DFT results

orthorhombic AgCNS (Pnnm), +3% isotropic strain within the (001) plane
functional: HSE06
theoretical band gap: 3.49 eV
expt.: AgCNS (C2/c): band gap = 3.4 eV (powder, nanostructure, diffuse reflectance)

BaF2 (P4/nmm)
functional: HISS
theoretical band gap: 9.44 eV
expt.: BaF2 (phase not stated): band gap = 10.75 eV (4.2 K, direct, from n = 1, 2 exciton series extrapolation, exciton series in ε2)

Pd3Sb2S8 (P-3m1), same cell size and shape as Pd3V2S8
functional: optB88-vdW
theoretical band gap: 0.00 eV

Cr2Ir (Fd-3m), -0.5% isotropic strain within the (001) plane
functional: HSE06
theoretical band gap: 0.00 eV

Cr4AgHgSe8 (F-43m), parallel magnetic moments
functional: LDA
theoretical band gap: 0.00 eV

C6H4BrNO (P21/c)
functional: HSE06+D3
theoretical band gap: 4.21 eV

Eu2Zn2GeSn (P-6m2)
functional: HSE12s
remark: doubtful: it relaxed to a cell whose proportions differ from the given one's by over 8%
theoretical band gap: 0.00 eV

SnZnSe2, sheet, +2.4% biaxial strain in its plane
functional: HSE06@PBE
theoretical band gap: 1.64 eV

Pb4Cd2O4BrCl3 (P1), +0.75% isotropic strain within the (010) plane
functional: vdW-DF3-opt2
theoretical band gap: 2.23 eV

Hg4SSe2Te (I-42m)
functional: revPBE0
theoretical band gap: 0.28 eV

VRh (Cmmm), -1% isotropic strain within the (001) plane
functional: r2SCAN
theoretical band gap: 0.00 eV

TlInZn2Bi2 (Cm)
functional: HSE06
theoretical band gap: 0.00 eV

CuAs3O8 (C2/m)
functional: HSE06
theoretical band gap: 0.75 eV

TaCo2Al3 (P4/mmm)
functional: HSE06
theoretical band gap: 0.00 eV

In3Al2B2N7 (I4mm), at 3 GPa
functional: PBEsol
theoretical band gap: 0.00 eV

TaW2Mo5 (P42/mmc)
functional: MS1
theoretical band gap: 0.00 eV